Crystal; Symmetry; Theory; Result; observed
TiRa4O6; I4/mmm; r2SCANh; calculated electronic band gap 2.6 eV; -
β-TaBiO4; -; r2SCAN+rVV10; average volume per atom 13 Å3/atom; TaBiO4 (Pnna): volume 13.72 Å³/atom (diffraction)